YBiO4 (Cmmm, no. 65) was studied in r2SCAN+rVV10, where its total magnetic moment per atom equals 0.00 μB per atom.
Within an optimally tuned hybrid (PBE-based, with a spin-orbit correction), BiAsO4 (bismuth(III) arsenate) (I41/amd, no. 141) is found to have a theoretical difference between the minimum direct gap and the fundamental gap with the optimally tuned hybrid functional of 0.06 eV.
Within DD-RSH-CAM, as a correction to r2SCAN, the (10-1) face of SrBON (P-1, no. 2) (remark: about 0.6 eV less on a face of like energy) is found to have a depth of the DD-RSH-CAM conduction band minimum below the vacuum level of 0.21 eV and an E_vac − E_VBM (DD-RSH-CAM, lowest-energy surface) of 6.17 eV.
CoPdN (P4/mmm, no. 123) was studied in DFT-r2SCAN, where its rigidity modulus equals 60 GPa and its tensile modulus equals 165 GPa.
Within DFT-HSE06, HfSnSeS2 (Pnma, no. 62) is found to have a theoretical band gap Eg of 1.38 eV.
Within DFT-r2SCAN, TiRh2Zn (Fm-3m, no. 225) is found to have a B0 of 214 GPa.
The (011) face of GeS2 (germanium(IV) sulfide) (I212121, no. 24) was studied in r2SCAN+rVV10, where its E_surf equals 0.21 J/m^2.
The (0001) face of Ga4Ti7O16 (P63/mmc, no. 194) was studied in DFT-r2SCAN, where its workfunction equals 4.73 eV.
Within DFT-r2SCAN, Ti2CoAl3 (P63/mmc, no. 194) is found to have an atomic volume of 14.7 A^3/atom.
Zr15Ag2Hg2Sb (R-3c, no. 167) was studied in r2SCAN+rVV10, where its total magnetic moment per atom equals 0.00 μB per atom.
Within DFT-HSE06, Mg3Sc10N12 (R3, no. 146) is found to have a theoretical band gap Eg of 1.68 eV.
Within DFT-r2SCAN, the (11-1) face of Ba2YF7 (C2/c, no. 15) is found to have an ionization energy of 7.50 eV.
HfCu3 (P63/mmc, no. 194) was studied in DFT-r2SCAN, where its theoretical density equals 10.87 g/cm3, its energy above the lowest-energy combination of other phases equals 94 meV/atom, its atomization energy per atom equals 4.59 eV per atom and its electronic density of states at the Fermi level N(EF) equals 0.66 per eV per atom.
Within DFT-r2SCAN, the (10-13) face of LaNiSb (P63/mmc, no. 194) (spin-unpolarized) is found to have an E_surf of 0.99 J/m^2.
La11CuNb4O28 (P1, no. 1) was studied in DFT-r2SCAN, where its theoretical band gap Eg equals 1.20 eV.
Within DFT-r2SCAN, Mg6ScZr5N12 (P2/c) is found to have a formation enthalpy of -1.55 eV per atom.
Interstitial Au in SrLaAlGeO6 (P4/nmm) was studied in the study of a defect (r2SCAN, against HSE06's band edges), where its mid-gap defect formation energy in the most favourable chemical-potential limit equals 8.90 eV and its E_f(Au_i) at EF = E_VBM + Eg/2 with μ_Au at its elemental value equals 8.90 eV.
When In7Te10 (R32) is measured, the volume is 35.52 Å³/atom (diffraction). Within r2SCAN+rVV10, In7Te10 (R32) is found to have an atomic volume of 36.3 A^3/atom.
Within r2SCAN+D4, Ta3Nb2O11Cl2 (Amm2) is found to have an atomic volume of 15.6 A^3/atom.
Within DFT-r2SCAN, the (103) face of V5GaC2 (Immm, no. 71) is found to have a workfunction of 4.93 eV.
Within DFT-r2SCAN, the (210) face of Cr3Si-type V3Ni is found to have an E_surf of 2.84 J/m^2.
Within DFT-r2SCAN, the (001) face of TiGaAl2 (I4/mmm, no. 139) is found to have an E_surf of 1.76 J/m^2.
K2CdO2 (C2/c, no. 15) was studied in DFT-r2SCAN, where its theoretical density equals 3.80 g/cm3, its energy above the lowest-energy combination of other phases equals 8 meV/atom and its atomization energy per atom equals 2.98 eV per atom.
The (01-15) face of Sc2Hf3B2C4 (R-3m, no. 166) was studied in DFT-r2SCAN, where its E_surf equals 2.29 J/m^2.